tetragonal BiOSe (#139) was studied in r²SCAN, where its enthalpy of formation equals -0.83 eV per atom.

tetragonal GeSSe (#127) was studied in r²SCAN, where its enthalpy of formation equals 0.06 eV per atom.

tetragonal intermetallic FeRh4AuGa2 (#123) was studied in LDA, where its enthalpy of formation equals -0.30 eV per atom.

monoclinic ordered BeSiP1.5As0.5 (#6) (ordered, space group P1, 50% unlike pairs) was studied in optB86b-vdW (remark: doubtful: it includes the strain energy of another functional's geometry), where its enthalpy of formation equals -0.28 eV per atom.

rhombohedral hafnium mercury sulfide (HfHgS2) (#166) was studied in r²SCAN, where its enthalpy of formation equals -1.35 eV per atom.

Within rVV10, C9H7Sb3 (P-1) is found to have an enthalpy of formation of 0.34 eV per atom.

hexagonal cobalt nickel silicide (CoNiSi) (#194) was studied in SevenNet-l3i5 (machine-learned potential), where its enthalpy of formation equals -0.48 eV per atom.

Ru4Pt3 (I4/mmm) was studied in PET-OMat-S (machine-learned potential), where its enthalpy of formation equals -0.02 eV per atom.

Within MACE-MPA-0 (machine-learned potential), monoclinic AlHO5Te (#15) is found to have an enthalpy of formation of -1.66 eV per atom.

GaAl5P4As2 (Cm) was studied in GGA-PBEsol, where its enthalpy of formation equals -0.49 eV per atom.

NaBaHgBi (F-43m) was studied in r²SCAN, where its enthalpy of formation equals -0.75 eV per atom.

Within PET-OMat-S (machine-learned potential), orthorhombic C3MoSi2 (#36) is found to have an enthalpy of formation of 0.18 eV per atom.

orthorhombic ordered PbSe0.5S1.5 (#26) was studied in PET-MAD-S 1.6 (machine-learned potential), where its enthalpy of formation equals -0.41 eV per atom.

Within r²SCAN, rhombohedral Mg7S3Te4 (#160) is found to have an enthalpy of formation of -1.24 eV per atom.

Sr2CuSb2O8 (C2/m) was studied in MACE-MPA-0 (machine-learned potential), where its enthalpy of formation equals -1.82 eV per atom.

Within GGA-PBEsol, Sn2BiSbTe5 (Cmc21) is found to have an enthalpy of formation of -0.10 eV per atom.

hexagonal manganese germanide (Mn3Ge) (#194) was studied in LDA, where its enthalpy of formation equals -0.04 eV per atom.

Within SevenNet-l3i5 (machine-learned potential), SnPSe2 (P21/m) is found to have an enthalpy of formation of -0.18 eV per atom.

ScTi3P2 (I4mm) was studied in GGA-PBEsol, where its enthalpy of formation equals -1.17 eV per atom.

trigonal lead cadmium sulfide (PbCdS2) (#156) was studied in MACE-MPA-0 (machine-learned potential), where its enthalpy of formation equals -0.49 eV per atom.

Within LDA, BaAgGa3 (I4mm) (remark: doubtful: it includes the strain energy of another functional's geometry) is found to have an enthalpy of formation of -0.40 eV per atom.

ZnAl2SnO6 (R3) was studied in GGA-PBEsol, where its enthalpy of formation equals -2.35 eV per atom.

Within r²SCAN, rhombohedral lead zinc sulfide (Pb4ZnS5) (#166) is found to have an enthalpy of formation of -0.62 eV per atom.

Within HSE, trigonal cesium cadmium bismuth bromide (CsCdBiBr6) (#149) is found to have an enthalpy of formation of -1.21 eV per atom.

stannite copper cadmium tin selenide (#121) was studied in rSCAN (remark: doubtful: it includes the strain energy of another functional's geometry), where its enthalpy of formation equals -0.45 eV per atom.

rhombohedral CsSbSeTe (#160) was studied in GGA-PBEsol, where its enthalpy of formation equals -0.60 eV per atom.

α-cristobalite GeO2 (P41212) was studied in PBEsol+D3(BJ) (remark: doubtful: it includes the strain energy of another functional's geometry), where its enthalpy of formation equals -1.61 eV per atom. As measured, GeO2 (P3121) has a formation enthalpy of -550 kJ/mol (298 K, thermochemical tables).

triclinic C20H16Cl4Cu4As4 (#2) was studied in HSE06+D3(BJ), where its enthalpy of formation equals 0.03 eV per atom.

corundum-type Mg4O9Ta2 (#165) (ordered, space group P-3c1, 67% unlike pairs) was studied in SevenNet-l3i5 (machine-learned potential), where its enthalpy of formation equals -2.77 eV per atom.

cubic GeOPb3 (#221) was studied in HSE (remark: doubtful: it includes the strain energy of another functional's geometry), where its enthalpy of formation equals -0.10 eV per atom.

Ga2Al4AsBi5 (P3m1) was studied in PET-OMAD-S (machine-learned potential), where its enthalpy of formation equals 0.04 eV per atom.

trigonal S2Se4TaTi2 (#156) was studied in r2SCAN+D3(BJ), where its enthalpy of formation equals -1.17 eV per atom.